Calculated properties

InAl2Sb3 (Cm, no. 8), Cm ordered phase, 44% dissimilar pairs by rSCAN => theoretical VBM–CBM gap 0.95 eV
ordered PtGe0.25Si0.75 (Cmc2_1, no. 36) by PET-OMAD-S (machine-learned potential) (remark: without LO-TO splitting) => ω_max(Γ) 402 cm-1
MoHf2C3 (P63mc) by PBE => density of states within about 0.4 eV of the Fermi energy 0.656 states/eV per atom
Ag2PbGeO4 (P-3m1, no. 164), under 4 GPa by LDA => density of states within about 0.2 eV of the Fermi energy 0.359 states/eV per atom
Li (Im-3m, no. 229) by PBE => atomic volume 20.3 Å³/atom [observed: volume = 21.61 Å³/atom (293 K, diffraction)]
SrPbSn2O6 (Pmm2) by B3LYP => theoretical VBM–CBM gap 2.88 eV
NaMnWO4 (P4_122, no. 91) by PBE+U => largest local spin magnetic moment μ_spin 4.580 μB
Ti2Ga2SnGe (P4mm) by revPBE => density of states within about 0.2 eV of the Fermi energy 0.637 states/eV per atom
AlB2-type LuB2, under biaxial strain of -1% in the (0001) plane by r2SCAN => lattice strain Δd/d0 of the (0001) planes 0.397 %
ordered W0.5Mo0.5N (Pmm2, no. 25), under biaxial strain of +2% in the (001) plane by PET-OMAD-S (machine-learned potential) => atomic volume 10.2 Å³/atom
ordered In0.5GaAl0.5O3 (R3, no. 146), +1% strain applied along the [0001] axis by MACE-MPA-0 (machine-learned potential) => strain energy 0.782 meV/atom, uniaxial normal stress (compression negative) 2.416 GPa
SnC7 (P-43m, no. 215) by LAK (remark: without LO-TO splitting) => ω_max(Γ) 1196 cm-1
YNbN2Br2, two-dimensional structure by TPSS => theoretical minimum direct band gap 0.929 eV
vacancy-ordered double perovskite K2PtBr6 by PBE => atomic volume 32.8 Å³/atom [observed: volume = 30.80 Å³/atom (diffraction)]
L12 Pt3Ni by SevenNet-0 (machine-learned potential) => bulk elastic modulus 241 GPa
TaVN2 (P-6) by PW91 (remark: doubtful) => density of states within about 0.4 eV of the Fermi energy 0.254 states/eV per atom